Computed values

| formula | space group | system | functional | remark | result | observed |
|---|---|---|---|---|---|---|
| Hf$_2$V | P4/nmm | - | HSE06 | - | density of states within about 0.4 eV of the Fermi level 0.786 states/eV per atom | - |
| Ca2RuIrGaSi | Pmm2 | +2.25% shear strain between [010] and [100] | PBEsol | - | density of states within about 0.2 eV of the Fermi level 0.317 states/eV per atom; energy relative to the unstrained cell 2.401 meV/atom; shear stress 1.694 GPa | - |
| CaAl2Ge2O8 | P-3 | - | PET-OMat-S (machine-learned potential) | - | bulk modulus 89 GPa | - |
| Cs$_3$LaY$_2$S$_6$ | Cm | - | HSE06 | doubtful | hole mass (harmonic mean over directions) 0.775 m_e | - |
| monoclinic ZrO2 | P21/c | - | PET-OMAD-S (machine-learned potential) | - | shear modulus (Hill average) 86.29 GPa; Young's modulus (Hill average) 221.0 GPa; energy relative to the P42/nmc structure -24.44 meV/atom; Poisson's ratio (Hill average) 0.280; longitudinal speed of sound in a polycrystal 6.939 km/s; transverse speed of sound in a polycrystal 3.833 km/s | shear modulus 97 GPa (monoclinic, polycrystal, extrapolated to zero porosity), Young's modulus 240 GPa (monoclinic, ceramic), Poisson's ratio 0.3 (monoclinic, ceramic); ZrO2 (phase not stated): longitudinal speed of sound 7020 m/s (ceramic, sample density 5.70 g/cm3), transverse speed of sound 3660 m/s (ceramic, sample density 5.70 g/cm3) |
| InGa4AlN6 | P3m1 | - | PBEsol | - | formation energy -0.6 eV per atom | - |
| Ta$_4$Cr$_3$ | P6/mmm | uniaxially strained by +3.6% along [0001] | PET-OMat-S (machine-learned potential) | - | energy relative to the unstrained cell 16.52 meV/atom; uniaxial stress, positive in tension 8.634 GPa | - |
| BeLi$_2$SiTe$_4$ | I$\bar{4}$ | - | PBEsol | - | formation energy -0.5 eV per atom | - |
| CuNbO$_3$ | C2/m | - | DD-RSH-CAM | - | calculated band gap 3.1 eV | band gap 1.89 eV (powder, diffuse reflectance) |
| BaPtZn | P-6m2 | - | PBEsol | - | resistivity at 300 K 19 μΩ cm | - |
| stannite-type Cu$_2$CdSnSe$_4$ | - | - | r2SCAN | doubtful | mean lattice thermal conductivity at 300 K 5.433 W/(m K); lattice thermal conductivity across the c axis at 300 K 5.638 W/(m K); lattice thermal conductivity along the c axis at 300 K 5.024 W/(m K); mean lattice thermal conductivity at 300 K with a single isotope of each element 5.484 W/(m K) | thermal conductivity 2.9 W/(m K) (polycrystal, 295 K, laser flash), thermal conductivity 1.01 W/(m K) (stannite, 298 K) |
| LiZn$_2$ScSe$_4$ | I$\bar{4}$2m | constrained to the LiZn$_2$GaSe$_4$ lattice | SCAN | - | calculated band gap 2.6 eV | - |
| AlGa2P2Sb | Cm | +1% biaxial strain in the (100) plane | r2SCAN | doubtful | mean electronic relative permittivity 10.32; long-wavelength refractive index (mean over directions) 3.212 | - |
| ordered Zr$_{0.5}$Ti$_{0.5}$Mn$_2$ | F$\bar{4}$3m | - | PBEsol | - | net magnetic moment 0.4 μB per atom | - |
| Bi$_3$AlTe$_6$ | R3m | - | r²SCAN+D3(BJ) | - | volume 33 Å³ per atom | - |
| W$_2$CoIr$_3$ | R$\bar{3}$m | constrained to the Nb$_2$CoIr$_3$ lattice | LDA | - | density of states within about 0.2 eV of the Fermi level 1.369 states/eV per atom; spin polarisation near the Fermi level -13.38 %; largest spin moment on one atom 0.832 μB | - |
| ordered Mg$_{0.5}$Zn$_{0.5}$O | R3m | (0001)-plane biaxial strain: -1.5% | PBEsol+D3 | - | calculated smallest direct gap 1.589 eV | Mg0.5Zn0.5O (alloy, P63mc): band gap 4.5 eV (film) |
| Ca3AsBr3 | Pm-3m | - | DD-r²SCANH | - | calculated smallest direct gap 3.133 eV | - |
| IrBiS | Pca2$_1$ | - | PBEsol | - | bulk modulus 147 GPa | - |
| BeZnSn$_2$Sb$_3$P | P1 | - | PBEsol | - | volume 27 Å³ per atom | - |
| CaAlPO | P6$_3$mc | constrained to the CaAlAsO lattice | SOGGA11 | - | calculated smallest direct gap 2.813 eV | - |
| Na$_2$AcYS$_4$ | P2/m | - | PET-MAD-S 1.6 (machine-learned potential) | - | shear modulus (Hill average) 27.38 GPa; Young's modulus (Hill average) 68.06 GPa; Poisson's ratio (Hill average) 0.243; longitudinal speed of sound in a polycrystal 4.440 km/s; transverse speed of sound in a polycrystal 2.588 km/s; elastic Debye temperature 292.7 K | - |
| YAlOSe2 | P4/nmm | - | MACE-MPA-0 (machine-learned potential) | - | formation energy -1.9 eV per atom | - |
| L21-TiNi$_2$Al | - | - | MACE-MPA-0 (machine-learned potential) | - | volume 13 Å³ per atom | - |
| MgZnPb$_2$As$_4$ | I$\bar{4}$ | uniaxially strained by +2.4% along [100] | vdW-DF3-opt1 | without LO-TO splitting | highest zone-center phonon frequency 295 cm⁻¹ | - |
| LaInSe$_3$ | Pnma | - | r2SCAN | doubtful | static dielectric constant 27 | - |
| TaRu$_3$ | P6$_3$/mmc | - | PBEsol | - | volume 14 Å³ per atom | - |
| ZrGa2-type TiAl$_2$ | - | [100], [001] shear strain component = +2.25% | PBEsol | without LO-TO splitting | highest zone-center phonon frequency 366 cm⁻¹ | - |
| hcp Au | P6$_3$/mmc | uniaxially strained by +1% along [11$\bar{2}$0] | EAM (force field) | - | energy relative to the unstrained cell 0.450 meV/atom; uniaxial stress, positive in tension 0.828 GPa | - |
| Sr$_2$K$_2$NiO$_2$Se$_2$ | I4/mmm | - | HSE06 | - | formation energy -1.6 eV per atom | - |
| CsNaTe | P$\bar{6}$m2 | - | PBEsol | - | elastic Debye temperature 137.0 K | - |
| Ag3TaSSe3 | R3m | -2.25% biaxial strain in the (0001) plane | PET-OMat-S (machine-learned potential) | - | energy relative to the unstrained cell 2.946 meV/atom; mean in-plane stress, positive in tension -0.693 GPa | - |